Computed values

PBE run on P1 W1 (space group #187) finished: volume = 14.6 Å³ per atom; vs measured: P1 W1 (Pnma): volume 14.39 Å³/atom (diffraction)
PBEsol run on ordered Hf0.5Zr0.25Ti0.25O2 (space group #6), biaxial ε∥ = -2.4%, (001) plane finished: lattice constant a = 5.196 Å, lattice constant b = 3.312 Å, lattice constant c = 7.704 Å, density = 8.046 g/cm³, mean distance to the nearest neighbour = 2.017 Å, shortest distance from O to its first shell of neighbours = 1.941 Å
mBJ run on SiGe5N8 (space group Pm), +0.75% uniaxial strain along [001] finished: electron effective mass = 0.33 electron masses
HSE06 run on Lu1 O6 Sc2 Y1 (space group #123) finished: calculated smallest direct gap = 4.072 eV
PET-MAD-S 1.6 (machine-learned potential) run on Pb2F2ClBr (space group P4mm) finished: volume = 21.6 Å³ per atom
PBE run on O6 Si2 Sn1 (space group #5) finished: electron effective mass = 0.61 electron masses
r2SCAN run on C1 N1 Ti1 Zr1 (space group #123) finished: density of states within about 0.2 eV of the Fermi level = 0.317 states/eV per atom, mean Fermi velocity = 6.410 10⁵ m/s
PBEsol run on Na2LiAlH6 (space group Fm-3m), +2% uniaxial strain along [110], other dimensions held (remark: without LO-TO splitting) finished: highest zone-center phonon = 1626 cm⁻¹